Computed values

HSEsol gives B2 zirconium cobalt (space group Pm-3m) a formation energy of -0.41 eV/atom. Measurements on it find a formation enthalpy of -71.6 kJ/mol, or -0.371 eV/atom (298 K, direct synthesis calorimetry).

r2SCANh predicts that La4FeSb2Se10 (space group Pbcm) has a volume of 25.7 Å³/atom. As measured, it has a volume of 25.19 Å³/atom (293 K, diffraction).

BLYP gives h-yttrium manganite (space group P63cm) a formation energy of -2.83 eV/atom.

r2SCANh predicts that orthorhombic zinc monoantimonide (space group Pbca) has a bulk modulus of 57 GPa. As measured, ZnSb (Pbca) has a bulk modulus of 54.8 GPa (roughly, at 300 K, from ultrasonic elastic constants).

r2SCAN0 gives LiYbW2O8 (space group P2/c) a theoretical band gap of 6.27 eV.

RPBE gives galena (lead sulfide) (space group Fm-3m) a bulk modulus of 47 GPa. As measured, it has a bulk modulus of 59.3 GPa (galena, single crystal, 298 K, from single-crystal elastic constants).

LDA predicts that Ir (iridium) has a longitudinal speed of sound of 5.67 km/s, a transverse speed of sound of 3.30 km/s and a Debye temperature of 453 K. Measurements on Ir (Fm-3m) find a longitudinal speed of sound of 5380 m/s (fcc, 293 K), a transverse speed of sound of 3.29 km/s (polycrystal) and a Debye temperature of 420 K (calorimetric, fit of specific heat).

PBE predicts that BaEr2CuO5 (Er211) (space group Pnma) has an electronic permittivity of 6.41.

B3LYP gives Ag2WO4 (space group Pnn2) (remark: without LO-TO splitting) a highest zone-center phonon frequency of 901 cm-1. In the lab, Ag2WO4 (Fd-3m) shows a highest zone-centre phonon of 912 cm⁻¹ (powder, micro-Raman).

LAK gives Ga4SnSe7 (gallium tin selenide) (space group Pc) a volume of 28.4 Å³/atom. When Ga4SnSe7 (Pc) is measured, the volume is 26.25 Å³/atom (293 K, diffraction).

PBE0 predicts that sphalerite-type cadmium selenide has an elastic constant C33 of 64.0 GPa, an elastic constant C44 of 23.9 GPa and an elastic constant C66 of 23.9 GPa.

vdW-DF3-opt2 gives theta-CuAl2 (space group I4/mcm) a lattice constant a of 6.058 Å and a lattice constant c of 4.818 Å. Experimentally, CuAl2 (I4/mcm) has a = 6.054, c = 4.864 Å (stable tetragonal).

r2SCAN+rVV10 predicts that C49 zirconium disilicide has a formation energy of -0.68 eV/atom. Experiment gives it a formation enthalpy of -159.4 kJ/mol, or -0.5507 eV/atom (orthorhombic, 298 K).

BEEF-vdW predicts that rocksalt lanthanum monotelluride (space group Fm-3m) has a lattice constant a of 6.522 Å. Experiment gives LaTe (Fm-3m) a = 6.429 Å (NaCl type).

r2SCAN0 gives CeSn3 (space group Pm-3m) a spin moment of Ce of 1.01 μB.

r2SCANh gives PrFe4P12 (praseodymium iron phosphide) (space group Im-3) a volume of 13.8 Å³/atom. Experiment gives it a volume of 14.03 Å³/atom (diffraction).

rVV10 gives delta-AuSn a lattice constant a of 4.447 Å and a lattice constant c of 5.771 Å. Experimentally, AuSn (P63/mmc) has a = 4.323, c = 5.517 Å (δ).

r2SCAN predicts that C14 ScFe2 (space group P63/mmc) has a lattice constant a of 4.984 Å and a lattice constant c of 8.129 Å. Experimentally, it has a = 4.953, c = 8.093 Å (C14 MgZn2 type, polycrystal, X-ray diffraction).

r2SCAN+U predicts that trirutile cobalt antimonate has a spin moment of Co of 2.61 μB. When it is measured, the ordered moment is 3.3 μB (for Co, give or take 0.2, extrapolated to 0 K, by neutron diffraction).

r2SCAN-L predicts that B19 TiPd has a net magnetic moment of 0.00 μB/atom.

r2SCAN0 predicts that α-molybdenum disilicide has an elastic constant C33 of 589 GPa, an elastic constant C44 of 238 GPa and an elastic constant C66 of 222 GPa. Experiment gives MoSi2 (I4/mmm) a C33 of 514.5 GPa, a C44 of 204.2 GPa and a C66 of 193.6 GPa.

CAM-B3LYP gives CuInTe2 (copper indium telluride) (space group I-42d) (using the r2SCAN-rVV10 relaxed structure) a theoretical least direct gap of 3.28 eV. Experiment gives it a band gap of 0.95 eV.

r2SCAN0 gives ZrCl3 (zirconium trichloride) (space group P63/mcm) a spin moment of Zr of 0.31 μB.

HSE06 with spin-orbit coupling predicts that Na3VB6O13 (space group P212121) (using the r²SCAN-relaxed structure) has a theoretical least direct gap of 5.17 eV.

PBE gives PrB6 (space group Pm-3m) a volume of 10.2 Å³/atom. Experiment gives PrB6 (Pm-3m) a volume of 10.00 Å³/atom (diffraction).

vdW-DF-cx gives cubic BaZrO3 (space group Pm-3m) (remark: without LO-TO splitting) a highest zone-center phonon frequency of 511 cm-1. Experimentally, it has a highest zone-centre phonon of 520 cm⁻¹ (cubic perovskite, ceramic, IR spectroscopy).

r2SCANh predicts that D03 Fe3Ga has a volume of 12.6 Å³/atom. Measurements on Fe3Ga (Pm-3m) find a volume of 12.67 Å³/atom (diffraction).

revPBE+D3 gives Rb4Ge(P2S6)2 (space group C2/c) a lattice constant a of 12.100 Å, a lattice constant b of 7.923 Å, a lattice constant c of 23.542 Å and a cell angle β of 99.97 degrees.

HSE06 predicts that cristobalite-type BPO4 (space group I-4) has a formation energy of -2.42 eV/atom.

PET-OMat (a learned potential that was trained on PBE), at its own relaxed structure and not DFT's predicts that Y5Pb3 intermetallic (space group P63/mcm) has a formation energy of -0.60 eV/atom. Experiment gives Y5Pb3 (P63/mcm) a formation enthalpy of -518.4 kJ/mol (high-temperature direct synthesis calorimetry).

RPBE predicts that EuOs4Sb12 (space group Im-3) has a lattice constant a of 9.493 Å. Measurements on it find a = 9.319 Å (filled skutterudite).

RPBE gives KEuGeS4 (space group P21) a lattice constant a of 6.867 Å, a lattice constant b of 6.945 Å, a lattice constant c of 9.037 Å and a cell angle β of 106.41 degrees.